{"compound": "MnFe2Ni2", "space_group": "No. 107", "system": "+2% uniaxial strain along [001]", "method": "PBE", "remark": "doubtful", "magnetic moment [μB/atom]": 0.67}
{"compound": "alpha-cristobalite SiO2", "space_group": "No. 96", "system": "+2.25% shear strain between [001] and [100]", "observed": "unstrained SiO2 (cristobalite, P41212): static permittivity 3.81 (ceramic, microwave frequency)", "method": "LDA", "low-frequency dielectric constant": 4.1}
{"compound": "AlPO4", "space_group": "No. 113", "observed": "AlPO4 (berlinite, P3121): density 2.62 g/cm³ (298 K)", "method": "PBEsol", "density [g/cc]": 4.140, "average nearest-neighbor distance [Å]": 1.727, "unit-cell edge length a [Å]": 4.353, "lattice constant c [Å]": 5.163, "mean P-site bond distance (CN = 6) [Å]": 1.744}
{"compound": "CaMgTe2", "space_group": "No. 156", "method": "PBEsol", "minimum optical phonon frequency ω_min at the Γ point (imaginary modes negative) [1/cm]": 26.96, "average electronic part of the relative permittivity": 5.004, "static refractive index n(0) averaged over directions": 2.237, "birefringence Δn (ne − no)": -0.009}
{"compound": "NaAgNb2O6", "space_group": "No. 146", "method": "HSEsol", "theoretical min. direct gap [eV]": 3.363}
{"compound": "ZrSSe", "system": "sheet", "method": "MS2", "hole effective mass mh* harmonically averaged over directions [m₀]": 0.239}
{"compound": "NiAs-type BaO", "observed": "BaO (Fm-3m): formation enthalpy -548 kJ/mol (quoted experimental value)", "method": "PBEsol", "E_f [eV atom⁻¹]": -2.64}
{"compound": "Cu3CoNi2P3", "space_group": "Amm2", "system": "-0.5% biaxial strain in the (010) plane", "method": "PBE", "remark": "doubtful", "average of the two in-plane principal stresses (tension taken as positive) [GPa]": -1.009}